compound & space group & case & method & remark & result & lab value \\
\hline
KNaTa₂O₆ & P4/mmm, No. 123 & - & rMGGAC & - & me* 0.42 m0 & - \\
ThCr2Si2-type RbCo₂Se₂(1 0 0) & - & 7.6 Å slab & HSE06 & - & net spin moment 1.00 μ_B/atom & - \\
C54-titanium disilicide & - & - & PET-MAD-S 1.6 (machine-learned potential) & - & ΔHf -0.53 eV atom⁻¹ & formation enthalpy = -170 kJ/mol (give or take 0.029, by high-temperature calorimetry) \\
ZrMn₆AlSn₅ & P6̄m2, No. 187 & Pb dopant on a Sn site (Pb_Sn) (site 3 of 4), on 1 of 15 sublattice sites & PBEsol & - & a-axis lattice constant 5.272 angstrom; cell length c 8.758 angstrom; ⟨dNN⟩ (dopant site, 15-fold coordination) 3.080 angstrom; atomic volume change ΔΩ/Ω0 0.488 % & - \\
Ti2GaC MAX phase & P63/mmc & V substituting for Ti, 1 in 16 & r2SCAN+SOC & - & density of states within about 0.4 eV of the Fermi energy 0.353 states/eV per atom & - \\
Cs₂AgCl(0 0 1) & Cmcm, No. 63 & 9.8 Å slab & HSE06 & doubtful: it includes the strain energy of another functional's geometry & surface energy 0.15 J/m² & - \\
chalcopyrite ZnSnAs2 & I-42d & Si substituting for Sn, 1 in 8 & PET-MAD-S 1.6 (machine-learned potential) & - & substitution energy 0.13 eV & - \\
Sc₅Ru₄Rh(1 1 0) & P4/mmm, No. 123 & 9.0 Å slab & PET-OMat-S (machine-learned potential) & - & surface energy 1.73 J/m² & - \\
PtAg & R3̄m, No. 166 & - & r²SCAN & - & a-axis lattice constant 2.795 angstrom; cell length c 28.40 angstrom; calculated density 15.71 g/cm3; avg. NN distance rNN 2.795 angstrom; shortest interatomic contact 2.795 angstrom & - \\
modified spinel magnesium orthosilicate & - & C dopant on a Si site (C_Si), on 1 of 8 sublattice sites & DD-r2SCANH & - & calculated maximum gap around the Fermi energy 8.351 eV; calculated energy separation between the highest filled and lowest empty states 8.351 eV & undoped Mg2SiO4 (forsterite, Pnma): band gap = 8.7 eV (300 K, normal-incidence specular reflectance) \\
Ga₃Al₅Sb₈ & R3m, No. 160 & neutral vacancy on the Ga sublattice (V_Ga) (site 3 of 3), 48 atoms/cell & PBEsol & - & calculated energy separation between the highest filled and lowest empty states 0.000 eV & - \\
double perovskite Ba₂YSbO₆ & - & Ti dopant on an Y site (Ti_Y), on 1 of 4 sublattice sites & HSE06 & - & calculated maximum gap around the Fermi energy 2.800 eV; calculated energy separation between the highest filled and lowest empty states 2.800 eV; total magnetization of the cell 1 μ_B; largest local spin magnetic moment μ_spin 0.806 μ_B & - \\
MgZn₄SeS₄ & Cm, No. 8 & - & PBEsol & - & me* 0.16 m0 & - \\
Co₅Pd(101̄0) & P3̄m1, No. 164 & 8.8 Å slab & HSE06 & doubtful: it includes the strain energy of another functional's geometry & surface energy 1.60 J/m² & - \\
TiNiC & P6̄2m, No. 189 & Si dopant on a C site (Si_C) (next to 3 Ni and 6 Ti), on 1 of 9 sublattice sites & PBEsol & - & substitution energy 0.35 eV & - \\
Fe₃GaAl₂ & P4/mmm, No. 123 & - & HSE06 & - & density of states within about 0.4 eV of the Fermi energy 0.318 states/eV per atom; largest local spin magnetic moment μ_spin 2.500 μ_B & - \\
Cu₄Zn₂SnGeSe₈ & C2, No. 5 & - & PBEsol+D3(BJ) & - & calculated energy band gap 0.00 eV & - \\
Mg2LaPd & Cmcm & (100) surface, 10.7 Å film & r²SCAN & - & density of states within about 0.2 eV of the Fermi energy 0.729 states/eV per atom & - \\
Ag₂CuSbSe₄ & I4̄2m, No. 121 & - & PBEsol & - & K0 60 GPa & - \\
D022 NbPd3 & I4/mmm & Cd substituting for Nb, 1 in 9 & PBEsol & - & density of states within about 0.4 eV of the Fermi energy 0.515 states/eV per atom & - \\
SrPtGa & P6₃/mmc, No. 194 & Cd dopant on a Ga site (Cd_Ga), on 1 of 8 sublattice sites & r²SCAN & - & substitution energy 0.69 eV & - \\
BaTiBi3 & P63/mmc & - & PET-OMAD-S (machine-learned potential) & - & minimum optical phonon frequency ω_min at the Γ point (imaginary modes negative) 13.06 1/cm & - \\
CoPtNi3Al3 & P4mm & neutral Al vacancy (site 1 of 3), 32-atom cell & optB88-vdW & - & density of states within about 0.4 eV of the Fermi energy 0.695 states/eV per atom & - \\
Ga₇N₂P₂As₃ & P1, No. 1 & S dopant on a N site (S_N) (site 2 of 2), on 1 of 4 sublattice sites & MACE-MPA-0+D3(BJ) (machine-learned potential) & - & substitution energy -1.35 eV & - \\